First-principles data

With DFT (PBE), we obtain for ordered Sn₀.₅Si₀.₅O₂ (Fmmm) a mean atomic volume of 23.3 Å3/atom.
Calculations on ScBa₂TaO₆ (Pmm2) with DFT (PBEsol) yield a calculated direct band gap of 1.240 eV. As measured, ScBa2TaO6 (Fm-3m) has a band gap of 4.66 eV (powder, diffuse reflectance).
Calculations on GaAlNP (R3m) (at 5 GPa) with PBE0 yield a calculated E_gap of 0.94 eV.
With rSCAN, we obtain for Cs₂HgTiF₆ (Fm-3m) (at 3 GPa) a calculated E_gap of 1.76 eV.
Calculations on a two-dimensional crystal of TaAsBr with MS2 (remark: doubtful) yield a WF of 3.87 eV.
With GLLB-SC, we obtain for half-Heusler TiPtGe (-0.8% biaxial strain in the (001) plane) (remark: doubtful) an average electron effective mass of 0.57 m₀.
Calculations on Fe₃Ni₃O₈ (Imm2) (-1.6% uniaxial strain along [001]) with DFT-LDA (remark: doubtful) yield a magnetic moment of 0.43 μ_B/atom.
With PET-OMat-S (machine-learned potential), we obtain for InGa₂BAs₄ (P3m1) (remark: without LO-TO splitting) a top zone-centre optical mode of 576 1/cm.
With r²SCAN+D3(BJ), we obtain for ordered In₀.₅Ga₀.₅P₀.₅As₀.₅ (R3m) (+0.5% biaxial strain in the (0001) plane) a strain energy E_s of 0.454 meV/atom and an average in-plane stress (tensile positive) of 0.733 GPa.
Calculations on CaMnBi₂ (P4/nmm) (+2.4% biaxial strain in the (100) plane) with DFT (PBEsol) yield a magnetic moment of 0.00 μ_B/atom.
Calculations on W₄Ag₃ (Fmm2) with r2SCAN meta-GGA yield a largest Ag–ligand distance in the first coordination shell of 3.269 angstrom.
Calculations on titanium(IV) selenide (TiSe₂) (P6₃/mmc) (at 2 GPa) with r2SCAN meta-GGA (remark: doubtful: it includes the strain energy of another functional's geometry) yield an enthalpy referenced to the octahedrally coordinated 1T polymorph of 130.2 meV/atom.
Calculations on Pd₂InSb (Pmma) with r2SCAN meta-GGA (remark: doubtful: it includes the strain energy of another functional's geometry) yield a formation energy of -0.42 eV atom⁻¹.
With DFT (PBE), we obtain for TaCrMoC₃ (P3m1) (-1% biaxial strain in the (0001) plane) a magnetic moment of 0.26 μ_B/atom.
With rev-vdW-DF2, we obtain for ordered Sn₀.₇₅Ge₀.₂₅O (C2/m) (+1.5% uniaxial strain along [001]) a largest Ge–ligand distance in the first coordination shell of 1.978 angstrom and a strain averaged over the two transverse directions of -0.115 %.
Calculations on Ba₂TiPbO₆ (P4/mmm) with SevenNet-0 (machine-learned potential) yield a lowest optical-branch frequency at the BZ center (negative for an imaginary mode) of -324.9 1/cm.
Calculations on ordered Ga₀.₇₅Al₀.₂₅N (R-3m) (+1.5% biaxial strain in the (0001) plane, other dimensions held) with r²SCAN+D3(BJ) yield a calculated E_gap of 1.42 eV. Experiment gives Ga0.75Al0.25N (alloy) an optical gap of 4.2 eV (film, nanostructure, 10 K, approximate absorption edge, waveguide layer in GaN quantum dot heterostructure, photoluminescence excitation).
With LAK, we obtain for Ce₂YScO₆ (P3m1) (at 8 GPa) a magnetic moment of 0.20 μ_B/atom.
With PET-OMAD-S (machine-learned potential), we obtain for tungsten mononitride (WN) (P6₃mc) (started as wurtzite) a structural energy difference relative to the P63mc form of 146.0 meV/atom.
Calculations on PbSrF₄ (R-3m) with r2SCAN meta-GGA yield a calculated direct band gap of 5.396 eV.
With PET-OMAD-S (machine-learned potential), we obtain for elpasolite Cs2NaLaCl6 (Fm-3m) a formation energy of -2.02 eV atom⁻¹. Measurements on it find a formation enthalpy of -2391 kJ/mol, or -2.478 eV/atom (ideal cryolite (elpasolite), cubic, single crystal, 298 K, solution calorimetry with thermochemical cycle).
Calculations on AuAg (R-3m) with PET-OMAD-S (machine-learned potential) yield a mean atomic volume of 16.7 Å3/atom.
With DFT (PBEsol), we obtain for AsNbO₄ (Pnna) a mean atomic volume of 13.3 Å3/atom.
Calculations on Li₂BiNbO₆ (R-3) (at 2 GPa) with HSE06 hybrid DFT yield a calculated E_gap of 2.66 eV.